DFT results

PET-MAD-S 1.6 (machine-learned potential) predicts that monoclinic Ga4InP4As (Cm) has a lowest optical phonon at the zone centre (negative if imaginary) of 67.80 cm⁻¹.
PBEsol+U predicts that MnSnSb2O8 (Cmmm) (remark: not the ground state) has a density of states within about 0.4 eV of the Fermi level of 0.135 states/eV per atom, a spin polarisation near the Fermi level of 92.06 % and a largest spin moment on one atom of 4.576 μB.
r2SCAN meta-GGA gives rhombohedral TlO3Cl (R3m) a lattice constant a of 6.037 Å and a lattice constant c of 8.030 Å. In the lab, it shows a = 6.092, c = 8.098 Å (298 K, X-ray powder diffraction).
MACE-MPA-0 (machine-learned potential) gives rhombohedral Np2NSb (R-3m) (remark: without LO-TO splitting) a highest zone-center phonon frequency of 316 cm-1.
SevenNet-0 (machine-learned potential) gives a neutral vacant Zn site (Va_Zn) (14-fold site) in triclinic Zn10Cu2Sc (P-1) (supercell size: 26 atoms, reference: pure elements) a formation energy of 0.8 eV.
DFT (PBEsol) gives a neutral Ti-on-Zr antisite defect (Ti_Zr) (site 3 of 3) in monoclinic TiZr5N6 (C2/m) (supercell size: 36 atoms) a density of states within about 0.4 eV of the Fermi level of 0.385 states/eV per atom.
DFT (PBEsol) gives a Ge-on-As substitution (Ge_As) in orthorhombic CuPdSrAsSb (Cmme) (substituted fraction x = 1/6) (remark: doubtful) a substitution energy of 0.2 eV.
r2SCAN+D3(BJ)-ATM predicts that a Bi-on-Hf substitution (Bi_Hf) in monoclinic HfAg2RbCsSe4 (P2) (substituted fraction x = 1/4) has a theoretical widest gap near the Fermi level of 1.901 eV and a theoretical gap between filled and empty levels of 0.252 eV.
r2SCAN meta-GGA gives the (100) orthorhombic MoTaHf2Si2 surface (Pmn21) (3.5 Å thick layer) a mean distance to the nearest neighbour of 2.520 Å, a distance between the film's outermost nuclei of 2.049 Å and a shortest distance between two atoms of 2.397 Å.
vdW-DF-cx gives the (001) monoclinic Ga2La5 surface (C2/c) (8.7 Å thick layer) a density of states within about 0.2 eV of the Fermi level of 1.162 states/eV per atom.
r2SCAN meta-GGA predicts that an O-on-Cl substitution (O_Cl) in a sheet of TeAsCl (substituted fraction x = 1/12) (remark: doubtful) has a net spin moment of the cell of 0.500 μB and a largest spin moment on one atom of 0.069 μB.
PET-OMat-S (machine-learned potential) gives monoclinic Ga2Ag2Mg2Se5I (Cm) (intermediate pair) an interaction energy of the pair (negative for attraction) of -0.216 eV.
r2SCAN meta-GGA gives the (10-11) rhombohedral Sn2Ni3 surface (R-3m) (4.4 Å thick layer) a work function of 4.5 eV.
DFT-LDA gives a Br-on-I substitution (Br_I) in rhombohedral Sr2RbO6I (R-3) (substituted fraction x = 1/4) a theoretical widest gap near the Fermi level of 1.448 eV and a theoretical gap between filled and empty levels of 1.448 eV.
DFT (PBEsol) gives the (001) tetragonal VOF surface (P41212) (6.1 Å thick layer) (remark: doubtful: the gap is so narrow that the bands may be crossed or inverted) a theoretical band gap of 0.1 eV.
DFT (PBEsol) gives a neutral Al vacancy (site 3 of 3) in Rh4PtAl5 (P4/mmm) (40-atom cell) a density of states within about 0.4 eV of the Fermi level of 0.294 states/eV per atom.
HISS gives the (11-20) surface of CaNbO3 (R3c) (8.3 Å film) a density of states within about 0.2 eV of the Fermi level of 0.254 states/eV per atom.
r2SCAN+rVV10 gives the (100) orthorhombic YGe surface (Pnma) (11.8 Å thick layer) (remark: doubtful: it includes the strain energy of another functional's geometry) a surface energy of 1.8 J/m2.
PET-OMat-S+D3(BJ) (machine-learned potential) gives Bi5SbS4Te5 (Cm) a formation energy of -0.3 eV/atom.
DFT (PBEsol) predicts that a Si-on-As substitution (Si_As) in hexagonal Ca5As3 (P63/mcm) (16.7% Si-doped) has a density of states within about 0.4 eV of the Fermi level of 0.262 states/eV per atom.
PET-OMAD-S (machine-learned potential) predicts that Nb6WRh (I4/mmm) (remark: without LO-TO splitting) has a highest zone-center phonon frequency of 221 cm-1.
DFT (PBEsol) predicts that tetragonal YSr4Se5 (I4/m) has a density of states within about 0.4 eV of the Fermi level of 0.253 states/eV per atom.
r2SCAN+D4+SOC gives the (11-20) rhombohedral In5N4P surface (R3m) (5.4 Å thick layer) an electron affinity of 4.5 eV.
HSE06 hybrid DFT predicts that the (110) surface of V2Sn (I4/mmm) (6.9 Å film) has a theoretical band gap of 0.0 eV.